crystal & space group & case & functional & result & experiment \\
\hline
Fe3N8 & R-3m & up-up-down magnetic order & GGA-PBEsol & maximum site-projected spin moment 0.952 μ_B; total energy with respect to the ferromagnetically initialised state 51.93 meV per Fe atom; D(E) averaged from about 0.4 eV below to about 0.4 eV above E_F 0.790 states/eV per atom; spin polarization around the Fermi energy -20.33 % & - \\
BaSrMgH6 & P3m1 & - & r²SCAN & elastic modulus C33 81.13 GPa; elastic modulus C44 34.66 GPa; Poisson's ratio ν_H in the Hill approximation 0.182; polycrystalline longitudinal sound velocity 4.984 km s⁻¹; transverse sound velocity v_t of the polycrystalline aggregate 3.109 km s⁻¹; elastic Debye temperature θ_D 432.4 K & - \\
CaNiSi2 & P6_3/mmc & - & TM & V/N 17 Å^3/atom & - \\
Zr2AuIn3 & R-3m & - & HSE & calculated E_gap 0.0 eV & - \\
CdSiF6 & R-3 & - & WC & formation energy per atom -2.8 eV atom⁻¹ & - \\
Ru2Hf2C3 & C2/m & ε_[001] = +0.75%, uniaxial & SevenNet-l3i5 (machine-learned potential) & V/N 13 Å^3/atom & - \\
monoclinic Ba2BiTaO6 & - & ε_[001] = +0.75%, uniaxial & CAM-B3LYP & calculated minimum direct energy gap 6.438 eV; median photon energy hν for optical transitions 11.49 eV & Ba2BiTaO6 (R-3): band gap = 3.2 eV (film, 40 nm, optical absorption) \\
ordered Ba0.25Ca0.75Se & I4/mmm & - & GGA-PBEsol & electron effective mass 0.40 m0 & - \\
MgSc2HfO6 & R-3 & - & r²SCAN & V/N 12 Å^3/atom & - \\
LiAgAlInS4 & I-4 & - & mBJ & electron effective mass 0.41 m0 & - \\
PbRhO3 & P6_3/mmc & in the BaRhO3 lattice & HSE & calculated E_gap 0.0 eV & - \\
BaLaMn2S5 & P4/mmm & at 8 GPa & PBEsol+DMFT & calculated E_gap 0.0 eV & - \\
Li2NiBr5 & Cm & biaxial ε_∥ = +0.8%, (010) plane & GGA-PBEsol & lattice constant a 10.07 Å; lattice parameter b 8.654 Å; c-axis length 5.300 Å; density 3.990 g/cm3; mean NN distance 2.442 Å; shortest bond length from Li to its first coordination sphere 2.596 Å & - \\
Rb2PtBrCl2I & Amm2 & - & r²SCAN & V/N 36 Å^3/atom & - \\
1T-PtSe2 & P-3m1 & - & DFT-LDA & D(E) averaged from about 0.2 eV below to about 0.2 eV above E_F 0.281 states/eV per atom; mean carrier speed at the Fermi energy 4.506 10⁵ m/s & - \\
TaWCo2 & P2_1/m & - & mTASK & calculated E_gap 0.0 eV & - \\
Zr2V2SiGe & I4mm & - & GGA-PBEsol & V/N 16 Å^3/atom & - \\
ordered Cs0.5Rb1.5PI5 & Pmm2 & - & r²SCAN & directionally averaged hole effective mass (harmonic mean) 1.851 m0 & - \\
Nb3W5 & Im-3m & biaxial ε_∥ = -2.4%, (001) plane & MS-PBEl & D(E) averaged from about 0.2 eV below to about 0.2 eV above E_F 0.453 states/eV per atom & - \\
C3H9ClSi & P2_1/m & at 4 GPa & r2SCAN+D3(BJ)-ATM & electron effective mass 1.07 m0 & - \\
tantalum disulphide (TaS2) & - & isolated sheet & MS2 & E_vac − E_F 5.2 eV & - \\
Mg2NiAg & Fm-3m & - & DFT-LDA & D(E) averaged from about 0.2 eV below to about 0.2 eV above E_F 0.408 states/eV per atom; mean carrier speed at the Fermi energy 8.225 10⁵ m/s; polycrystalline shear modulus in the Voigt-Reuss-Hill approximation 38.72 GPa; Hill Young's modulus E_H 102.6 GPa; elastic modulus C11 117.5 GPa; elastic modulus C12 87.26 GPa & - \\
open-framework elemental silicon (Si24) & - & [010]–[100] shear strain: +3.38% & B3PW91 & calculated minimum direct energy gap 1.567 eV & unstrained Si (Cmcm): smallest direct gap = 1.39 eV (powder, optical absorption edge) \\
CsYHgSe3 & Cmcm & ε_[010] = +1.5%, uniaxial & vdW-DF-C09 & directionally averaged hole effective mass (harmonic mean) 0.436 m0 & - \\